{"formula": "Mn2InC2", "sg": "Cmmm, no. 65", "xc": "r2SCAN", "remark": "not the ground state; doubtful", "average volume per atom [A^3/atom]": 12}
{"formula": "antiperovskite Co3InN", "xc": "PBEsol", "average volume per atom [A^3/atom]": 11}
{"formula": "RbCrS2", "sg": "R3m, no. 160", "case": "+2% isotropic strain within the (10-10) plane", "xc": "LDA", "average volume per atom [A^3/atom]": 20}
{"formula": "cadmium metastannate (CdSnO3)", "sg": "C2/m, no. 12", "xc": "r2SCAN+rVV10", "average volume per atom [A^3/atom]": 13}
{"formula": "Sr2P", "sg": "Pnnm, no. 58", "xc": "PBEsol", "average volume per atom [A^3/atom]": 38}
{"formula": "BiTeCl", "sg": "P63mc", "xc": "LDA", "average volume per atom [A^3/atom]": 31}
{"formula": "SiAsN", "sg": "P2_13, no. 198", "xc": "PBEsol", "average volume per atom [A^3/atom]": 12}
{"formula": "TaRh2", "sg": "P-1, no. 2", "xc": "PBEsol", "average volume per atom [A^3/atom]": 15}
{"formula": "lithium phosphide (Li3P)", "sg": "Pm-3n, no. 223", "xc": "WC", "average volume per atom [A^3/atom]": 13, "lab value": "Li3P (P63/mmc): volume = 14.63 Å³/atom (167 K, diffraction)"}
{"formula": "IGZO (InGaZnO4)", "sg": "R3m, no. 160", "case": "ε_[1-100] = +0.75%, uniaxial", "xc": "LDA", "average volume per atom [A^3/atom]": 11}
{"formula": "In2AlAs2Sb", "sg": "Imm2, no. 44", "xc": "LDA", "average volume per atom [A^3/atom]": 28}
{"formula": "Sc2ZnAl", "sg": "Cmmm, no. 65", "xc": "PET-OMAD-S (machine-learned potential)", "average volume per atom [A^3/atom]": 18}
{"formula": "Sr2Ca2Mg2As3P", "sg": "Cm, no. 8", "xc": "r2SCAN", "average volume per atom [A^3/atom]": 26}
{"formula": "thallium cobalt trichloride (TlCoCl3)", "sg": "P6_3/mmc, no. 194", "xc": "r2SCAN", "average volume per atom [A^3/atom]": 25}
{"formula": "Sb2GeO5", "sg": "Cmc2_1, no. 36", "xc": "SG4", "average volume per atom [A^3/atom]": 14}
{"formula": "Ti2GeC", "sg": "R3m, no. 160", "xc": "r2SCAN-L", "average volume per atom [A^3/atom]": 13}
{"formula": "Ta2V3W", "sg": "R-3m", "xc": "revTPSS", "average volume per atom [A^3/atom]": 15}
{"formula": "Mg2CdZnO4", "sg": "R-3m, no. 166", "xc": "PET-OMat-S (machine-learned potential)", "average volume per atom [A^3/atom]": 11}
{"formula": "Cd4Zn2Se5Te", "sg": "P3m1", "case": "at 1.5 GPa", "xc": "PET-OMat-S (machine-learned potential)", "average volume per atom [A^3/atom]": 28}
{"formula": "Y2HfP3", "sg": "P-3m1, no. 164", "xc": "HSE06", "average volume per atom [A^3/atom]": 21}
{"formula": "Ti2TaAlC2", "sg": "P6_3mc, no. 186", "xc": "r2SCAN", "average volume per atom [A^3/atom]": 13}
{"formula": "Sr2Au3Ge", "sg": "R-3m, no. 166", "xc": "r2SCAN-L", "average volume per atom [A^3/atom]": 23}
{"formula": "kesterite-type copper zinc germanium sulfide", "xc": "HISS", "average volume per atom [A^3/atom]": 19}
{"formula": "MgZr2", "sg": "C2/m, no. 12", "xc": "PET-OMAD-S (machine-learned potential)", "average volume per atom [A^3/atom]": 22}